Simulation summary

intermetallic Ir₂Ni₃Cu₃Al₈ (P4mm), neutral Cu vacancy defect (v_Cu) (next to 8 Al, 5 Cu and 1 Ni), 32 atoms per supercell; SCAN+rVV10; density of states within about 0.4 eV of the Fermi level 0.346 states/eV per atom
palladium selenide (Pd₃Se₈) (R-3), neutral interstitial H atom (Hᵢ), 44 atoms per supercell; PBEsol; density of states within about 0.4 eV of the Fermi level 0.473 states/eV per atom
Cr2Co (I4/mmm); LDA (VWN); density of states within about 0.4 eV of the Fermi level 0.984 states/eV per atom
Zr2TiFe2Cu (I4/mmm); LDA; density of states within about 0.4 eV of the Fermi level 0.866 states/eV per atom; energy of mixing from Zr3Fe2Cu and Ti3Fe2Cu in the P4/mmm structure 38.63 meV/atom
Fe₄S₂TeSe (P4mm); optB88-vdW; density of states within about 0.4 eV of the Fermi level 0.745 states/eV per atom
intermetallic Pt₂Al (Pnma), Sn-on-Pt substitution (Sn_Pt) (site 1 of 2), 1 out of 16; r2SCAN; density of states within about 0.4 eV of the Fermi level 0.284 states/eV per atom
Ti₂IrCo₂PtAl₂ (P-4m2); r2SCAN (remark: doubtful: the average over energy may be far from the value at the Fermi level itself, and can even change the other way); density of states within about 0.4 eV of the Fermi level 0.297 states/eV per atom
PtInF6 (P-1), neutral F vacancy (site 2 of 3), 32-atom cell; r2SCAN (remark: doubtful: the average over energy may be far from the value at the Fermi level itself, and can even change the other way); density of states within about 0.4 eV of the Fermi level 0.197 states/eV per atom
niobium molybdenum nitride (Nb₂MoN₃) (P-6m2), neutral Mo on the Nb site (Mo_Nb) (site 2 of 3), 48 atoms per supercell; r2SCAN+SOC; density of states within about 0.4 eV of the Fermi level 0.438 states/eV per atom
intermetallic BaRuIn₃ (Pm-3m), neutral Ru vacancy defect (v_Ru), 40 atoms per supercell; r2SCAN; density of states within about 0.4 eV of the Fermi level 0.484 states/eV per atom
YBiSe (P4/nmm); AM05 (remark: doubtful: the k-mesh, or the interpolation on it, may be too coarse); density of states within about 0.4 eV of the Fermi level 0.146 states/eV per atom
W₅Ge₄Si₆ (I4mm), Mo-on-W substitution (Mo_W) (next to 4 Ge and 6 Si), Mo doping level: 10%; PBEsol; density of states within about 0.4 eV of the Fermi level 0.189 states/eV per atom
intermetallic Ta₃Ru (Fm-3m), Fe-on-Ru substitution (Fe_Ru), 1 out of 8; r2SCAN+rVV10; density of states within about 0.4 eV of the Fermi level 0.647 states/eV per atom
intermetallic YCo₄Al (P-6m2); WC; density of states within about 0.4 eV of the Fermi level 1.131 states/eV per atom; spin polarisation near the Fermi level -55.84 %; largest spin moment on one atom 1.355 μB; vs measured: YCo4Al (alloy, P6/mmm): ordered moment 1 μB (for Co, 2 K, powder neutron diffraction)
intermetallic Fe₃Pt (Pm-3n); PBEsol; density of states within about 0.4 eV of the Fermi level 0.884 states/eV per atom; spin polarisation near the Fermi level -42.98 %; largest spin moment on one atom 2.720 μB; vs measured: Fe3Pt (ordered fcc, Pm-3m): ordered moment 2.7 μB (for Fe)
calcium lanthanum aluminum nitride (Ca₂LaAlN) (P4/mmm), neutral Ca vacancy defect (v_Ca), 30 atoms per supercell; HSEsol+SOC; density of states within about 0.4 eV of the Fermi level 0.593 states/eV per atom